Computed values

[hybrid DFT (HSE06)] YSc4AlN6 (space group Cm, No. 8), neutral vacant N site (VN) (next to 2 Al and 4 Sc), relative to the pure elements, supercell of 24 atoms (remark: doubtful: it includes the strain energy of another functional's geometry): formation energy = 3.56 eV
[r2SCAN+SOC] Hf3Cu2Zn3 (space group P-62m, No. 189), neutral Xe interstitial (Xe(i)), 24 atoms per supercell: density of states within about 0.4 eV of the Fermi level = 0.547 states/eV per atom
[HISS] K6AsBi (space group P-6m2), (11-20) surface, 14.9 Å film: calculated band gap = 0.38 eV
[DFT (r2SCAN)] Ca2Zn4Al3Sn (space group C222, No. 21): formation energy = -0.33 eV per atom
[DFT (r2SCAN)] face-centered cubic Co: net spin moment of the cell = 50.1 μB, largest spin moment on one atom = 1.932 μB [experimental value: Co (cubic close-packed (fcc), nanocrystalline, Fm-3m): ordered moment = 1.8 μB (film, 21.6 nm, for Co, 300 K, SQUID magnetometry)]
[DFT (LDA)] AgAl3(010) surface (space group Pmmn, No. 59), 8.0 Å thin film (remark: doubtful): density of states within about 0.2 eV of the Fermi level = 0.351 states/eV per atom
[hybrid DFT (HSE06)] Sr2PtSn6(10-10) surface (space group P-3m1, No. 164), 11.6 Å thin film (remark: doubtful: it includes the strain energy of another functional's geometry): surface energy = 0.40 J/m²
[r2SCAN+rVV10] ZrMoSe3Te (space group P3m1), Cl substituting for Se (site 2 of 3), 1 in 12: density of states within about 0.4 eV of the Fermi level = 0.496 states/eV per atom
[DFT (r2SCAN)] Sn7Ge2Si5 (space group Imm2, No. 44), In dopant on a Sn site (InSn) (site 6 of 7), 1 of 14 replaced: lattice constant a = 4.170 Å, lattice constant b = 4.264 Å, lattice constant c = 43.15 Å, mean distance from the doped site to its 4 nearest neighbours = 2.693 Å, change in volume per atom = -0.171 %
[DFT (r2SCAN)] YNiGa(010) surface (space group Pnma, No. 62), 8.5 Å thin film: mean distance to the nearest neighbour = 2.534 Å, distance between the film's outermost nuclei = 6.617 Å, shortest distance between two atoms = 2.399 Å
[DFT-PBEsol] PdCu6 (space group P4/mmm, No. 123): volume = 12.7 Å³ per atom
[DFT (r2SCAN)] Zr4NbGa3 (space group I4/mcm, No. 140): volume = 19.2 Å³ per atom
[r2SCAN+SOC] AcBr2I (space group Cmcm, No. 63) (remark: doubtful: it includes the strain energy of another functional's geometry): formation energy = -2.34 eV per atom
[PBEsol+DMFT] Ti2TaNbO8 (space group Cm): largest lasting moment of a d shell in the paramagnet = 0.550 μB, largest instantaneous moment of a d shell = 1.387 μB
[vdW-DF3-opt1] Zr3TiC2Sn2 (space group P3m1, No. 156): density of states within about 0.4 eV of the Fermi level = 0.437 states/eV per atom
[DFT-PBEsol] Hg4ZnSeTe4 (space group I-4, No. 82), neutral vacant Te site (VTe), relative to the pure elements, supercell of 30 atoms: formation energy = 1.59 eV
[r2SCAN+D3(BJ)] W3Se5S (space group Cm, No. 8) (remark: doubtful): mean electron effective mass = 0.69 electron masses
[hybrid DFT (HSE06)] CaCu7O12 (space group Im-3, No. 204), neutral H interstitial (H(i)), relative to the pure elements, supercell of 40 atoms (remark: doubtful: it includes the strain energy of another functional's geometry): formation energy = -1.27 eV
[hybrid DFT (HSE06)] MnN(110) surface (space group I4/m, No. 87), 15.8 Å thin film: density of states within about 0.2 eV of the Fermi level = 0.247 states/eV per atom
[DFT (r2SCAN)] monoclinic Ga2S3 (space group Cc, No. 9), Sb dopant on a S site (SbS) (site 1 of 3), 1 of 24 replaced: substitution energy = 2.42 eV
[DFT-PBEsol] Ta2NbW3C6 (space group Cm, No. 8), neutral vacant W site (VW) (site 2 of 3), relative to the pure elements, supercell of 24 atoms: formation energy = 5.34 eV
[hybrid DFT (HSE06)] BaTiO3 (space group P2_1/m, No. 11): calculated smallest direct gap = 5.428 eV [experimental value: BaTiO3 (tetragonal, P4mm): smallest direct gap = 3.13 eV (single crystal, 298 K, from k^2 extrapolation, optical absorption edge)]
[hybrid DFT (HSE06)] Y6Al2O (space group Fm-3m), (111) surface, 21.8 Å film: work function = 3.56 eV
[r2SCAN-L] Mg3ScPt12 (space group P4/mmm), neutral Mg-on-Pt antisite (site 5 of 5), 32-atom cell, from the pure elements (remark: doubtful: it includes the strain energy of another functional's geometry): formation energy = -1.07 eV
[HSEsol] Y2AuZn (space group P4/mmm), Pd substituting for Au, 1 in 8: density of states within about 0.4 eV of the Fermi level = 0.484 states/eV per atom
[PBEsol+SOC] Rb2MgMnF6 (space group P4/mmm, No. 123) (remark: not the ground state): largest spin moment on one atom = 4.554 μB, largest orbital moment on one atom, in size = 0.000 μB
[rev-vdW-DF2] ordered RuCl2.5Br0.5 (space group Amm2, No. 38), Te dopant on a Cl site (TeCl) (site 1 of 3), 1 of 20 replaced: density of states within about 0.4 eV of the Fermi level = 0.677 states/eV per atom
[DFT (r2SCAN)] V4AlB5 (space group Amm2, No. 38): density of states within about 0.4 eV of the Fermi level = 0.425 states/eV per atom
[hybrid DFT (HSE06)] Mg3Y3Ir2Au (space group P-62m, No. 189): density of states within about 0.2 eV of the Fermi level = 0.499 states/eV per atom
[DFT (r2SCAN)] SiC (space group P3m1, No. 156), S dopant on a C site (SC) (site 2 of 5), 1 of 20 replaced (remark: doubtful: the cell, or its vacuum, may be too small for this result): mean distance from the doped site to its 4 nearest neighbours = 2.271 Å
[PET-OMAD-S (machine-learned potential)] Cu7Al (space group Fm-3m, No. 225), Ga dopant on an Al site (GaAl), 1 of 4 replaced: substitution energy = 0.21 eV
[DFT-PBEsol] MnFe2Al (space group I4/mmm, No. 139), Sn dopant on an Al site (SnAl), 1 of 8 replaced: substitution energy = 1.48 eV